With DFT-LDA, we obtain for GeI₃ [R3̄] an average volume per atom of 38.1 Å³ per atom.
With MACE-MPA-0 (machine-learned potential), we obtain for Ca₃ZnO [Pm3̄m] ((110)-plane biaxial strain: +2%) an average volume per atom of 23.5 Å³ per atom.
With PET-OMAD-S (machine-learned potential), we obtain for Ca₂Ga₂O₅ [Ima2] (-1.2% uniaxial deformation along [010]) an average volume per atom of 12.0 Å³ per atom.
Calculations on KNaPH [P3m1] with HSE yield an average volume per atom of 23.2 Å³ per atom.
With r²SCAN, we obtain for Ag₂BiPO₆ [C2/m] an average volume per atom of 13.8 Å³ per atom.
Calculations on CrCo₂Ge Heusler alloy with r2SCAN-L yield an average volume per atom of 11.6 Å³ per atom.
Calculations on Ir₂Co₈NiRh [C2] with GGA-PBEsol yield an average volume per atom of 11.4 Å³ per atom.
Calculations on MgZn₂O₃ [I4̄m2] with rigid-ion Morse (force field) yield an average volume per atom of 11.8 Å³ per atom.
Calculations on InSb (indium(III) antimonide) [P6̄m2] with HISS+SOC yield an average volume per atom of 26.8 Å³ per atom. Experiment gives InSb (F-43m) a volume of 33.98 Å³/atom (diffraction).
Calculations on FeTi₂S₄ [F4̄3m] ((111)-plane biaxial strain: +1.5%) with GGA-PBEsol yield an average volume per atom of 17.4 Å³ per atom.
Calculations on Ti₂W₂Cu₃ [P3m1] with GGA-PBEsol yield an average volume per atom of 13.7 Å³ per atom.
Calculations on BaPbAl4S8 [P422] (-3% biaxial strain in the (100) plane) with r²SCAN yield an average volume per atom of 23.6 Å³ per atom.
With HSE, we obtain for Cr₂MoVN₄ [P6̄m2] an average volume per atom of 8.5 Å³ per atom.
With PET-OMat-S (machine-learned potential), we obtain for Ni₄AuAgIn₆ [P2/m] an average volume per atom of 19.4 Å³ per atom.
With GGA-PBEsol, we obtain for NbCr4Mo2 [R-3m] an average volume per atom of 13.3 Å³ per atom.
With GGA-PBEsol, we obtain for Fe₃Ni [P4/mmm] an average volume per atom of 11.1 Å³ per atom.